Computed values

optB88-vdW gives ZrNb2 (P-6m2) a density of states within about 0.4 eV of the Fermi energy of 1.258 states/eV per atom.

WC predicts that ferroelectric orthorhombic ZrO2 (100) (10.4 Å slab) has an E_vac − E_CBM of 3.81 eV. Experiment gives ZrO2 (phase not stated) an electron affinity of 2.5 eV.

PBE predicts that ordered HfSi1.5Ge0.5N4 (Cm) (remark: doubtful: it includes the strain energy of another functional's geometry) has an E_f of -0.91 eV atom⁻¹.

PBE predicts that Au2Cu5 (100) (C2/m) (13.1 Å slab) has a density of states within about 0.2 eV of the Fermi energy of 0.280 states/eV per atom.

LDA predicts that I_{S} (site 1 of 5) in ordered Mg0.2Zn0.8S (R3m) (with 5% iodine) has a theoretical widest band gap in the vicinity of the Fermi level of 1.636 eV and a theoretical energy separation between the highest filled and lowest empty states of 0.000 eV.

HSE06@PBE gives KLiNb2O6 (R3) a theoretical electronic band gap of 4.47 eV.

PBE+U predicts that H_{O} in rock salt ZnO (with 6.25% hydrogen) has a theoretical widest band gap in the vicinity of the Fermi level of 2.737 eV and a theoretical energy separation between the highest filled and lowest empty states of 0.000 eV. Experiment gives undoped ZnO (wurtzite, P63mc) a band gap of 3.2 eV.

PBEsol gives ZrSnSe4 (Imma) a density of states within about 0.4 eV of the Fermi energy of 0.292 states/eV per atom.

PBEsol predicts that ordered Zr0.25Ti0.75N (010) (C2/m) (6.1 Å slab) has an electron work function of 3.17 eV.

r2SCAN gives the (11-20) surface of TiWCP (R3m) (6.3 Å film) an electron work function of 4.25 eV.

PBE predicts that HfWO4 (100) (Pmn21) (9.1 Å slab) has an electron work function of 2.86 eV.

optB88-vdW gives neutral V_{Pt} in L11 PtCu (R-3m) (supercell of 32 atoms) a density of states within about 0.4 eV of the Fermi energy of 0.545 states/eV per atom.

rVV10 predicts that a 2D form of GaS (R-3m) (1 monolayer) has an ionisation energy of 6.33 eV. When GaS (P63/mmc) is measured, the ionisation energy is 6.5 eV (ultraviolet photoemission in ultrahigh vacuum).

PBE+D3(BJ) gives neutral Se_{i} in ordered Hf0.5Zr0.5SeTe (Pm) (supercell of 24 atoms) a maximum host-atom displacement of 0.464 Å.

SevenNet-l3i5 (machine-learned potential) gives ordered In0.5Al0.5GaO3 (R3) a shear modulus (VRH average) of 81.29 GPa, a polycrystalline Young's modulus (Hill) of 213.0 GPa, a c11 of 332.6 GPa, a c12 of 153.7 GPa, a c13 of 107.3 GPa and a c33 of 294.1 GPa.

r²SCAN+D3(BJ) predicts that a 2D form of WSeTe (R3m) (3-layer) has an energy of cleavage of 0.53 J/m².

HSE06@PBE gives a sheet of Sb2SeTe2 (R3m) (2 layers) a theoretical electronic band gap of 0.60 eV. Measurements on bulk Sb2SeTe2 (R-3m) find a band gap of 0.34 eV (296 K, optical transmission).

r2SCAN predicts that IrO2 (Pa-3) has a cell parameter a of 4.881 Å.

HSE06@PBE gives the (001) surface plane of molybdomenite (PbSeO3) (19.2 Å slab) (remark: doubtful: the cells may differ in a second way, such as a distortion that only some of them made, so their differences needn't come from the stated change) a theoretical electronic band gap of 4.29 eV. In experiments on bulk PbSeO3 (P21/m), the band gap is 3.17 eV.

PBEsol gives ordered AlP0.2As0.8 (11-20) (R3m) (4.0 Å slab) a theoretical electronic band gap of 2.02 eV.

PBE gives β-CsCrCl3 (010) (14.2 Å slab) (remark: not the ground state) a magnetization M of 0.80 μ_B/atom.

PBEsol gives a (100) film of ZrTiO4 (about 10 Å thick) a cell parameter a of 3.884 Å, a b-axis length of 10.13 Å, an average nearest-neighbor distance ⟨dNN⟩ of 1.926 Å and a thickness between the outermost atoms of 8.751 Å.

RPBE predicts that Ag2Al3 (001) (C2/m) (15.0 Å slab) has an electron work function of 4.03 eV.

PBE predicts that ordered PbS0.5Se0.5 (11-20) (R-3m) (8.6 Å slab) has a specific surface energy of 0.23 J/m².

MACE-MPA-0 (machine-learned potential) predicts that ordered Hg0.25Mg0.25Zn0.5S0.5Se0.5 (Ima2) has a shear modulus (VRH average) of 19.57 GPa, a polycrystalline Young's modulus (Hill) of 52.19 GPa, a frequency of the highest optical mode at Γ in the computed cell of 302.7 cm⁻¹ and a HgZn3S2Se2–HgMg3S2Se2 mixing energy (Amm2 endmembers as reference) of 10.19 meV/atom.

PBEsol gives a sheet of SbGaSe2Te (remark: doubtful: the gap is so narrow that the bands may be crossed or inverted) a theoretical electronic band gap of 0.03 eV.

PBE+D3(BJ) predicts that wurtzite GaP (10-10) (6.6 Å slab) has an E_vac − E_CBM of 3.72 eV. As measured, GaP (cubic, F-43m) has an electron affinity of 4 eV.

SevenNet-l3i5 (machine-learned potential) predicts that B2 TiCo (Pm-3m) has a volume per atom of 13.2 A^3/atom.

AM05 predicts that Li4Ge2Se5S (P1) has an electron effective mass m* of 0.43 m_e.

r2SCAN predicts that ThRhGa (P31m) has a density of states within about 0.4 eV of the Fermi energy of 0.609 states/eV per atom.

PBE+D3(BJ) predicts that a 2D form of WS3 (P4/ncc) (1 monolayer) has an average nearest-neighbor distance ⟨dNN⟩ of 2.212 Å, a thickness between the outermost atoms of 5.555 Å and a cell parameter a of 5.805 Å.

PBEsol gives Li4CaPbTa4O14 (Cmmm) a mass per unit volume of 7.192 g/cm³, an average nearest-neighbor distance ⟨dNN⟩ of 2.031 Å, a cell parameter a of 5.578 Å, a b-axis length of 18.15 Å, a c lattice constant of 5.577 Å and an average bond length from Pb to its 12 closest atoms of 2.760 Å.